Calculations on AlNaP2S2Se4 [P1] with r2SCAN+D3(BJ)-ATM yield an average volume per atom of 23 Å³/atom.
Calculations on Ba2BiSn [P4/mmm] with BEEF-vdW yield an average volume per atom of 39 Å³/atom.
Calculations on Cd3HgS3Te [R3m] with DFT-HSE06 yield an average volume per atom of 28 Å³/atom.
With AM05, we obtain for ordered Sn0.25Si0.75 [Pmmn] an average volume per atom of 23 Å³/atom.
With DFT-r2SCAN, we obtain for CdMgO4Zn2 [I-42m] an average volume per atom of 13 Å³/atom.
Calculations on Ag5Al4La2Pt [Cmmm] with DFT-PBEsol yield an average volume per atom of 19 Å³/atom.
With rigid-ion Morse (force field), we obtain for CaMg3O4 [Cmmm] an average volume per atom of 11 Å³/atom.
Calculations on ordered Ge0.5Si0.5C [R3m] (at 5 GPa) with DFT-r2SCAN yield an average volume per atom of 11 Å³/atom.
Calculations on BeTe [P42/mnm] with DFT-r2SCAN yield an average volume per atom of 24 Å³/atom.
Calculations on chalcostibite CuS2Sb [Pnma] (-2.4% uniaxial strain along [010]) with DFT-HSE06 yield an average volume per atom of 21 Å³/atom. Experiment gives unstrained CuS2Sb (Pnma) a volume of 20.69 Å³/atom (diffraction).
With PET-OMAD-S (machine-learned potential), we obtain for K2PtCl6-type Cl6Rb2Ti an average volume per atom of 27 Å³/atom. In the lab, it shows a volume of 27.13 Å³/atom (diffraction).
With PET-MAD-S 1.6 (machine-learned potential), we obtain for F6PtTl2 [Fm-3m] an average volume per atom of 18 Å³/atom.
Calculations on As3Ga4In2NSb2 [P1] with DFT-r2SCAN yield an average volume per atom of 24 Å³/atom.
Calculations on InAl2GaAsBi3 [Pm] with DFT-PBEsol yield an average volume per atom of 31 Å³/atom.
With PET-OMAD-S (machine-learned potential), we obtain for Al3Pt [Cmcm] an average volume per atom of 15 Å³/atom.
With LAK, we obtain for ordered AlP0.5Sb0.5 [R3m] (-1.2% biaxial strain in the (0001) plane) an average volume per atom of 25 Å³/atom.